Computed values

HSE06+D3(BJ) gives ReWS3Se [P3m1] a lowest optical phonon at the zone centre (negative if imaginary) of 31.87 cm⁻¹.
r²SCAN gives PtRh2 [Immm, no. 71] a density of states within about 0.2 eV of the Fermi level of 1.557 states/eV per atom, a mean Fermi velocity of 4.102 10⁵ m/s, a Drude plasma energy (mean over directions) of 8.898 eV and a resistivity times mean free path, ρλ (mean over directions) of 3.463 10⁻¹⁶ Ω m².
HSE06 predicts that GeNbRh [F-43m, no. 216] (+1.5% uniaxial strain along [110], other dimensions held) has a calculated band gap of 1.33 eV.
PBEsol gives BaHMgSb [P3m1, no. 156] a calculated band gap of 1.40 eV.
PBEsol predicts that Sr2Ni4SiGe3 [Amm2] has a bulk modulus of 82 GPa.
r²SCAN gives AlAs3Ga3P [Pmm2, no. 25] (+1.5% biaxial strain in the (001) plane) a lattice constant a of 4.033 Å, a lattice constant b of 4.034 Å, a lattice constant c of 11.07 Å, a density of 4.535 g/cm³, a mean distance to the nearest neighbour of 2.439 Å and a shortest distance from Ga to its first shell of neighbours of 2.411 Å.
PBEsol gives Sr2IrRuFe2Ge4 [C222] a net moment of 0.23 μB per atom.
PBEsol+D3(BJ) predicts that AgAu5 [P2/m, no. 10] has a density of states within about 0.4 eV of the Fermi level of 0.296 states/eV per atom.
r²SCAN gives Mn5SSe3Te [R3m, no. 160] (remark: not the ground state) a calculated band gap of 0.29 eV.
PBEsol predicts that GaLi3 [Fm-3m, no. 225] has a volume of 15.6 Å³ per atom.
AM05 predicts that Br4FLi5 [R-3m, no. 166] has a hole mass (harmonic mean over directions) of 1.111 m_e.
PBEsol gives AlSc2Zn [P4/mmm, no. 123] a lowest optical phonon at the zone centre (negative if imaginary) of 152.4 cm⁻¹.
rVV10 predicts that C6H4ClNO2 [P1, no. 1] (at 3 GPa) (remark: without LO-TO splitting) has a top optical phonon of 3158 cm⁻¹.
PBEsol+DMFT predicts that Au2GaMn [Fm-3m, no. 225] (+2.4% uniaxial strain along [110]) has a calculated band gap of 0.00 eV.
MVS gives AgCu2Ir [P4/mmm, no. 123] (at 10 GPa) a density of states within about 0.2 eV of the Fermi level of 0.788 states/eV per atom and a mean Fermi velocity of 3.838 10⁵ m/s.
LDA gives BaMnP [P4/nmm] a net moment of 0.46 μB per atom.
Experiment gives unstrained InP (sphalerite, F-43m) a band gap of 1.35 eV (at Γ). r²SCAN0 gives zinc-blende indium(III) phosphide [F-43m, no. 216] (+2% biaxial strain in the (110) plane) a calculated band gap of 2.12 eV.
In experiments on LiZnP (F-43m), the volume is 16.08 Å³/atom (diffraction). PET-OMat-S+D3(BJ) (machine-learned potential) gives half-Heusler lithium zinc phosphide a volume of 15.0 Å³ per atom.
r²SCAN gives AgPd5Te [P4/mmm, no. 123] an energy of formation of -0.19 eV per atom.
Measurements on TiIr3 (Pm-3m) find a volume of 14.36 Å³/atom (diffraction). LDA gives L12 TiIr3 [Pm-3m] a volume of 13.8 Å³ per atom.
PBEsol predicts that BaGe2Mg4Si [P4/mmm, no. 123] has a bulk modulus of 52 GPa.
r²SCAN predicts that Heusler GaHfNi2 (on the lattice of TiNi2Ga) has a mean distance to the nearest neighbour of 2.526 Å and a mean distance from the Hf site to its 8 nearest neighbours of 2.526 Å.
PBEsol predicts that N5PSc2Si2Sr2 [P1, no. 1] has a static permittivity of 18.7.
Experimentally, ZnTe (F-43m) has a hole mobility of 0.01 m²/(V s), or 100 cm²/(V s) (300 K, p-type). Experimentally, ZnTe (phase not stated) has an electron mobility of 340 cm²/(V s) (single crystal, n-type, strongly illuminated). PBEsol on HSE06 bands with spin–orbit coupling predicts that zinc telluride [P6_422, no. 181] (-1.6% uniaxial strain along [1-100]) has an electron mobility at 300 K (mean over directions) of 1134 cm²/(V s), an electron mobility at 300 K (along the stress) of 1005 cm²/(V s), an electron mobility at 300 K (across the stress, on average) of 1198 cm²/(V s), a hole mobility at 300 K (mean over directions) of 146.0 cm²/(V s), a hole mobility at 300 K (along the stress) of 50.72 cm²/(V s) and a hole mobility at 300 K (across the stress, on average) of 193.7 cm²/(V s).
PET-MAD-S 1.6+D3(BJ) (machine-learned potential) gives B4N3P [Cm] an energy of formation of -0.72 eV per atom.
B3PW91 gives KScSe2 [R-3m, no. 166] a calculated band gap of 2.73 eV.
HSE06 predicts that Al5As2Ga2Sb5 [R3m, no. 160] has a lattice constant a of 4.259 Å, a lattice constant c of 73.13 Å, a density of 4.479 g/cm³, a mean distance to the nearest neighbour of 2.576 Å, a shortest distance from Ga to its first shell of neighbours of 2.473 Å and a longest distance from Ga to its first shell of neighbours of 2.649 Å.
MACE-MPA-0 (machine-learned potential) predicts that Sr2RhZn [R3m] has a volume of 32.9 Å³ per atom.
PET-OMAD-S (machine-learned potential) predicts that AuRhSe2 [R-3m, no. 166] has a lowest optical phonon at the zone centre (negative if imaginary) of 67.94 cm⁻¹.
SOGGA predicts that Au2InSn3 [P-6m2, no. 187] has an energy of formation of -0.07 eV per atom.
HSE06+D3 gives Hf2S3Se3Zr [P3m1, no. 156] (at 1 GPa) a calculated band gap of 0.89 eV.
PBEsol+U gives AlCuIn4Se8 [P-42m, no. 111] a mean electron mass of 0.10 electron masses.